ZrSSe (Cm)
functional: DFT-PBEsol
ΔHf: -1.45 eV atom⁻¹

Ti3V2N5 (R-3m), at 15 GPa
functional: DFT-PBEsol
volume per atom: 8.6 Å^3/atom

ordered Ba0.5Sr0.5TiO3 (Amm2), -4.5% uniaxial strain along [001]
functional: DFT-PBEsol
volume per atom: 12.0 Å^3/atom

Cr (Im-3m)
functional: DFT-PBE
elastic stiffness constant C44: 102.3 GPa
polycrystalline Poisson's ratio ν (Hill average): 0.290
isotropic aggregate VP: 7.575 km s⁻¹
transverse sound velocity vt of the polycrystalline aggregate: 4.116 km s⁻¹
θD from the mean sound velocity: 604.7 K
experimental value: C44 100.7 GPa (bcc, 300 K), Poisson's ratio 0.21 (polycrystal, 295 K), longitudinal speed of sound 6.65 km/s (isotropic), transverse speed of sound 4.01 km/s, Debye temperature 600 K (bulk value)

Mo3AlC2 (P63/mmc)
functional: DFT-PBEsol
electronic DOS in a window of about ±0.4 eV centered on the Fermi energy: 0.714 states/eV per atom

BaSrZrPbO6 (F-43m)
functional: revPBE
computed band-gap energy: 2.57 eV

WReS2Se2 (P-6m2), at 6 GPa
functional: DFT (LDA)
remark: doubtful
density of states at the Fermi energy: 0.792 states/eV per atom

zinc-blende InAs, +3% biaxial strain in the (110) plane, other dimensions held
functional: DFT-PBE
remark: without LO-TO splitting
ω_max(Γ): 189 cm⁻¹
experimental value: unstrained InAs (F-43m): highest zone-centre phonon 214.8 cm⁻¹

RuCoB2 (P21/m)
functional: WC
ΔHf: -0.28 eV atom⁻¹

PbSnCSe (P3m1)
functional: rev-vdW-DF2
ΔHf: 0.53 eV atom⁻¹

CdZn2SeTe2 (Cm), on the lattice of CdZn2STe2
functional: DFT-r2SCAN
⟨dNN⟩: 2.523 Å
Se-site bond length averaged over the 4 nearest neighbours: 2.498 Å

alpha-Zr (P63/mmc), +3% biaxial strain in the (10-10) plane
functional: DFT-PBE
lowest q = 0 optical phonon frequency ν_opt (minus sign if imaginary): 68.29 cm⁻¹

rock-salt SiC (Fm-3m)
functional: GFN1-xTB (tight binding)
computed direct gap Eg,dir: 6.025 eV
experimental value: SiC (3C, F-43m): smallest direct gap 6.0 eV (298 K)

In2Ga3AlN6 (P3m1)
functional: r²SCAN+rVV10
volume per atom: 12.5 Å^3/atom

LaYAl2O6 (R32), -3% biaxial strain in the (10-10) plane
functional: DFT-PBE
remark: doubtful: the cells may differ in a second way, such as a distortion that only some of them made, so their differences needn't come from the stated change
effective mass of electrons: 0.94 m_0

normal spinel NiAl2O4, -1.5% uniaxial strain along [110]
functional: PET-OMat-S (machine-learned potential)
volume per atom: 9.7 Å^3/atom